{"compound": "VCr2Ga", "space_group": "P42/mmc", "method": "r²SCAN", "ΔH_f [eV atom⁻¹]": -0.09}
{"compound": "NiPt5Bi", "space_group": "P4/mmm", "method": "r²SCAN", "ΔH_f [eV atom⁻¹]": -0.07}
{"compound": "SrLaZn₃", "space_group": "Cmcm", "method": "r²SCAN", "ΔH_f [eV atom⁻¹]": -0.26}
{"compound": "cubic Laves phase HoPt₂", "method": "PBE0", "ΔH_f [eV atom⁻¹]": -1.23}
{"compound": "La6ReI10", "space_group": "P-1", "method": "r2SCAN+rVV10", "ΔH_f [eV atom⁻¹]": -1.46}
{"compound": "LaYC", "space_group": "C2/m", "method": "r2SCAN+rVV10", "ΔH_f [eV atom⁻¹]": -0.29}
{"compound": "La20Fe8C12Te7", "space_group": "Fm-3m", "method": "r²SCAN", "ΔH_f [eV atom⁻¹]": -0.78}
{"compound": "ZrPt", "space_group": "Cmcm", "method": "PBE0", "ΔH_f [eV atom⁻¹]": -1.26, "experiment": "formation enthalpy = -190 kJ/mol"}
{"compound": "RbY₆C₂Br₁₂", "space_group": "P-1", "method": "r2SCAN+rVV10", "ΔH_f [eV atom⁻¹]": -1.90}
{"compound": "KF₅", "space_group": "P-1", "method": "r²SCAN", "ΔH_f [eV atom⁻¹]": -1.03}
{"compound": "Ba₁₀Bi₃Sb₃", "space_group": "P-62m", "method": "r2SCAN+rVV10", "ΔH_f [eV atom⁻¹]": -1.21}
{"compound": "Sm₂O₂S", "space_group": "P-3m1", "method": "r²SCAN", "ΔH_f [eV atom⁻¹]": -3.44, "experiment": "formation enthalpy = -1747 kJ/mol (powder, average of compiled experimental values)"}
{"compound": "CrB-type HfPt", "method": "PBE0", "ΔH_f [eV atom⁻¹]": -1.27, "experiment": "formation enthalpy = -226 kJ/mol, or -1.171 eV/atom (experimental value quoted from Gachon et al.)"}
{"compound": "Cs₆I₅", "space_group": "C2/m", "method": "r2SCAN+rVV10", "ΔH_f [eV atom⁻¹]": -1.58}
{"compound": "Sm3Rh2", "space_group": "R-3", "method": "r²SCAN", "ΔH_f [eV atom⁻¹]": -0.71}
{"compound": "Rb₆AlS₄", "space_group": "P6₃mc", "method": "r2SCAN+rVV10", "ΔH_f [eV atom⁻¹]": -1.31}
{"compound": "CaFe₄Sb₁₂", "space_group": "Im-3", "method": "vdW-DF2", "ΔH_f [eV atom⁻¹]": 0.02}
{"compound": "rutile (TiO₂)", "method": "r2SCAN0", "ΔH_f [eV atom⁻¹]": -3.38, "experiment": "formation enthalpy = -943.9 kJ/mol (298 K, CODATA review of thermochemical data)"}
{"compound": "TiOCl", "space_group": "Pmmn", "method": "r2SCAN0", "ΔH_f [eV atom⁻¹]": -2.85, "experiment": "formation enthalpy = -761.5 kJ/mol, or -2.631 eV/atom (FeOCl type, 298 K)"}
{"compound": "Mo3Sb7", "space_group": "Im-3m", "method": "vdW-DF3-opt2", "ΔH_f [eV atom⁻¹]": 0.01}
{"compound": "La₆SnO₁₂", "space_group": "P-1", "method": "r²SCAN", "ΔH_f [eV atom⁻¹]": -3.16}
{"compound": "Na2MgPaSe4", "space_group": "P2/m", "method": "r2SCAN+rVV10", "ΔH_f [eV atom⁻¹]": -1.53}
{"compound": "Mn₂FeO₄", "space_group": "C2/c", "method": "r2SCAN+U", "ΔH_f [eV atom⁻¹]": -1.94}
{"compound": "Ca₈ZnAl₂", "space_group": "C2/m", "method": "r²SCAN", "ΔH_f [eV atom⁻¹]": -0.16}